{"compound": "WSeTe", "space_group": "P6₃mc", "system": "two-dimensional (2D) nanosheet, thickness of 4 layers", "method": "r²SCAN+D3(BJ)", "calculated band gap [eV]": 0.00}
{"compound": "SnGe₂SiO₈", "space_group": "Pmmm", "method": "HSE06@PBE", "calculated band gap [eV]": 3.03}
{"compound": "YRu₃Si₂ (yttrium ruthenium silicide)", "space_group": "P6/mmm", "method": "RPBE", "calculated band gap [eV]": 0.00}
{"compound": "NbC (niobium carbide)", "space_group": "Immm", "method": "DFT (PBEsol)", "calculated band gap [eV]": 0.00, "observed": "NbC (NaCl type, Fm-3m): band gap = 0 eV (a metal, no gap)"}
{"compound": "SnCd₄SiO₈", "space_group": "F4̄3m", "method": "HSE06@PBE", "calculated band gap [eV]": 2.14}
{"compound": "AlYO₃ (aluminum yttrium oxide)", "space_group": "P3m1", "method": "HSE06@PBE", "calculated band gap [eV]": 4.60}
{"compound": "Li₂ClI", "space_group": "R3̄m", "system": "(112̄0) slab, t_film = 4.0 Å", "method": "RPBE", "calculated band gap [eV]": 4.74}
{"compound": "MgZnO2", "space_group": "P3m1", "system": "(11-20) surface, 9.9 Å film", "method": "WC", "calculated band gap [eV]": 2.09, "observed": "Mg0.5Zn0.5O (alloy): band gap = 4.5 eV (film)"}
{"compound": "PbSnTe₂ (lead tin telluride)", "space_group": "P4/mmm", "method": "HSE06 hybrid DFT", "calculated band gap [eV]": 0.34}
{"compound": "MgAgAs-type SnAuSc", "system": "(110) slab, t_film = 11.3 Å", "method": "HSE06 hybrid DFT", "calculated band gap [eV]": 0.00}
{"compound": "Ga₅AlN₆ (gallium aluminum nitride)", "space_group": "P31m", "system": "(101̄0) slab, t_film = 4.8 Å", "method": "HSE06@PBE", "calculated band gap [eV]": 2.66}
{"compound": "NbS₂Cl₂", "space_group": "C2/m", "method": "PBE0@PBE", "calculated band gap [eV]": 2.93, "observed": "band gap = 1.89 eV (single crystal, 298 K, indirect, optical absorption)"}
{"compound": "zinc-blende InSb", "space_group": "F-43m", "system": "(110) surface, 11.4 Å film", "method": "DFT-LDA", "calculated band gap [eV]": 0.51, "observed": "bulk InSb (ZnS type, F-43m): band gap = 0.17 eV (298 K)"}
{"compound": "TaSi₂C₂Sn", "space_group": "P3m1", "system": "(112̄0) slab, t_film = 7.8 Å", "method": "DFT (PBE)", "calculated band gap [eV]": 0.00}
{"compound": "MgCdS₂ (magnesium cadmium sulfide)", "space_group": "R3m", "system": "(112̄0) slab, t_film = 6.1 Å", "method": "HSE06@PBE", "calculated band gap [eV]": 3.36}
{"compound": "Al₃InN₄ (aluminum indium nitride)", "space_group": "Pmmm", "method": "DFT (PBE)", "calculated band gap [eV]": 2.85}
{"compound": "Ca₂NCl", "space_group": "R3̄m", "system": "(112̄0) slab, t_film = 9.0 Å", "method": "r²SCAN+D3(BJ)-ATM", "calculated band gap [eV]": 1.42}
{"compound": "CuBiS2", "space_group": "Pnma", "method": "HSEsol", "calculated band gap [eV]": 1.23, "observed": "band gap = 1.65 eV (approximate value)"}
{"compound": "HfZrO₄ (hafnium zirconium oxide)", "space_group": "P2₁", "system": "(001) slab, t_film = 15.6 Å", "method": "DFT (PBEsol)", "remark": "doubtful", "calculated band gap [eV]": 3.03}
{"compound": "Y₄SeSTe₄", "space_group": "Imm2", "method": "HSE06@PBE", "calculated band gap [eV]": 1.38}
{"compound": "wurtzite MgSe", "space_group": "P6₃mc", "system": "(112̄0) slab, t_film = 8.4 Å", "method": "DFT (PBEsol)", "calculated band gap [eV]": 2.84, "observed": "bulk MgSe (zinc blende, F-43m): band gap = 4.05 eV (300 K)"}
{"compound": "GdCl3", "space_group": "P63/m", "system": "(0001) surface, 8.1 Å film", "method": "DFT (PBE)", "calculated band gap [eV]": 1.68}
{"compound": "gamma-GaSe", "space_group": "R3m", "method": "HSE06@PBE", "calculated band gap [eV]": 1.69, "observed": "band gap = 2.0 eV"}
{"compound": "Li6VBr7Cl", "space_group": "I4mm", "method": "r2SCAN meta-GGA", "calculated band gap [eV]": 2.40}
{"compound": "GeSi₇", "space_group": "Cmm2", "system": "(010) slab, H-terminated 4.7 Å slab", "method": "DFT (PBE)", "calculated band gap [eV]": 1.06}
{"compound": "GaAlO₃ (gallium aluminum oxide)", "space_group": "R3̄", "method": "GLLB-SC", "calculated band gap [eV]": 6.27, "observed": "GaAlO3 (alloy, R-3c): band gap = 6.45 eV (film, XPS energy-loss onset)"}
{"compound": "SnSi₅ (tin silicide)", "space_group": "Imm2", "system": "(010) slab, H-terminated 11.9 Å slab", "method": "HSE06@PBE", "calculated band gap [eV]": 1.23}
{"compound": "ZnCd₂SeTe₂", "space_group": "P3m1", "system": "(112̄0) slab, t_film = 8.8 Å", "method": "WC", "calculated band gap [eV]": 1.60}
{"compound": "CdZnTe₂ (cadmium zinc telluride)", "space_group": "R3m", "system": "(112̄0) slab, t_film = 8.9 Å", "method": "DFT (PBEsol)", "calculated band gap [eV]": 1.60}
{"compound": "GeBiSbTe₄", "space_group": "P2₁/m", "system": "two-dimensional (2D) nanosheet, number of layers: 1", "method": "HSE06@PBE", "calculated band gap [eV]": 1.22, "observed": "bulk GeBiSbTe4 (trigonal, R-3m): band gap = 0.2 eV"}
{"compound": "Sn₂GeSi₉", "space_group": "P31m", "method": "DFT (PBE)", "calculated band gap [eV]": 0.22}
{"compound": "α-PtO2", "space_group": "P-3m1", "system": "sheet, 2 layers", "method": "HSE06@PBE", "calculated band gap [eV]": 3.00, "observed": "PtO2 (P-3m1): band gap = 1.8 eV (nanostructure, quoted from Jin et al.)"}